Simulation summary

orthorhombic Cu2ZnAlF7 in Imma by r2SCAN => energy of formation -2.43 eV/atom
ZnRu4O10 in P42/mnm by r2SCAN => density 6.61 g/cm³, energy above competing phases -3 meV/atom, cohesive energy 4.87 eV/atom, states at Fermi level 0.28 per eV per atom
perovskite sodium antimonate in Pnma, (100) surface plane by band alignment in G0W0 (on r²SCAN's bands) (remark: about 1.5 eV more on a face of like energy) => barrier for electrons from rutile TiO2 by G0W0 at the most stable face 0.08 eV
LiBiS2 in R-3m by r²SCAN+rVV10 => net moment 0.00 μB/atom
orthorhombic CaAg5In7 in Imm2 by r2SCAN => shear modulus 25 GPa, Young's modulus 67 GPa
Ag2CdIn2Sn in R3m by r²SCAN+rVV10 => elongation of the equilibrium shape 1, flatness of the equilibrium shape 1.05, share of the equilibrium shape on its main form of face 22 %, mean surface energy of the equilibrium shape 0.782 J/m², formation energy of a 5 nm particle 0.142 eV per atom, sphericity of the equilibrium shape 0.98
BaPdGa2Ge in I4mm, (103) surface by r2SCAN (remark: on the Ga side of (103), with the saddle 0.27 eV below the gas) => barrier to splitting gaseous H2O in r2SCAN 0.00 eV
NbCo2Al4 in R-3m by r2SCAN => energy of formation -0.33 eV/atom
monoclinic Zn2Ta2O7 in C2/m by r²SCAN+rVV10, averaged at 300 K => mean hole mass 3.29 mₑ
W2FeB2 in P4/mbm by r2SCAN => bulk modulus 318 GPa
tetragonal Nb3B2 in P4/mbm by r2SCAN => elongation of the equilibrium shape 1, flatness of the equilibrium shape 1.04, share of the equilibrium shape on its main form of face 36.4 %, mean surface energy of the equilibrium shape 3.13 J/m², formation energy of a 5 nm particle -0.404 eV per atom, sphericity of the equilibrium shape 0.96
hexagonal holmium digallide in P6/mmm, (11-22) surface plane by r2SCAN => work function 4.08 eV
cubic strontium germanate in Pm-3m by HSEsol => volume 10.7 Å³/atom; vs measured: SrGeO3 (C2/c): volume = 15.91 Å³/atom (293 K, diffraction)
tetragonal Ag3CuS2 in I41/a by r²SCANh => calculated least direct gap 1.93 eV, calculated band gap with spin-orbit coupling 1.91 eV, density 6.47 g/cm³, energy above competing phases 5 meV/atom; vs measured: Ag3CuS2 (I41/amd): optical gap = 1.05 eV (at room temperature, by diffuse reflectance, on a powder); Ag3CuS2 (jalpaite, I41/amd): density = 6.827 g/cm³ (X-ray density from cell); Ag3CuS2 (room-temperature tetragonal, I41/amd): band gap = 1.05 eV (powder, 300 K, diffuse reflectance)
Ga2SiTe in I-42d by DD-RSH-CAM with spin-orbit coupling => calculated band gap 1.28 eV
monoclinic Ag5Au5Zn2 in C2/m, (311) surface plane by RPBE => adsorption energy of whole O2 in RPBE -0.31 eV
orthorhombic CaB2C6 in Fmm2 by HSE06 => least vertical distance from the electrons' band to the next, near its edge, in HSE06, up to 5 eV 0.41 eV
orthorhombic La3Ni2Cu3 in Cmcm by r²SCAN+rVV10 => net moment 0.00 μB/atom
TiTe3O8 in Ia-3, no spin by HSE06 => calculated least direct gap 4.19 eV, density 5.39 g/cm³; vs measured: TiTe3O8 (winstanleyite, Ia-3): density = 5.632 g/cm³ (calculated from cell, X-ray)
monoclinic Bi24MoSb7Te48 in Cm by r²SCAN+rVV10 => density 7.07 g/cm³, energy above competing phases 65 meV/atom, cohesive energy 2.76 eV/atom
triclinic Cu5Au4Ga in P-1 by r2SCAN => volume 14.3 Å³/atom
trigonal Zr8MnCu in P-3m1 by r2SCAN => volume 22.0 Å³/atom
orthorhombic CaCo2Ga3 in Cmcm by r2SCAN => density 6.20 g/cm³, energy above competing phases 25 meV/atom, cohesive energy 3.68 eV/atom, states at Fermi level 0.52 per eV per atom
monoclinic Hg3SeS2 in C2 by derived from HSE06, and from the study of doping limits (r²SCAN+rVV10, against HSE06's band edges) => span between the two doping limits 1.80 eV
orthorhombic Lu2ZrO5 in Cmcm, (100) surface plane by r2SCAN => surface energy 1.03 J/m2
hexagonal barium zirconate in P63/mmc by derived from HSE06, and from the study of doping limits (r²SCAN, against HSE06's band edges) => span between the two doping limits 3.50 eV
tetragonal ThAl12 in I4/mmm, (001) surface plane by r2SCAN => work function 4.14 eV
tetragonal silver zinc tin sulfide in I-42m, anion: S by HSE06 => energy of hydrolysis to H2S 0.46 eV per H₂O
RuBe4Cd3Sn8P16 in I-4 by r2SCAN => density 4.50 g/cm³, energy above competing phases 104 meV/atom, cohesive energy 3.46 eV/atom, states at Fermi level 0.16 per eV per atom
monoclinic ordered CuGaTe1.5S0.5 in C2, (30-1) surface plane by r²SCAN+rVV10 => surface energy 0.56 J/m2
tetragonal Sr2CoRu3Si4 in P-4m2 by r2SCAN => volume 17.9 Å³/atom
V15Si8O52(AsO4) in R3 by r2SCAN => volume 13.4 Å³/atom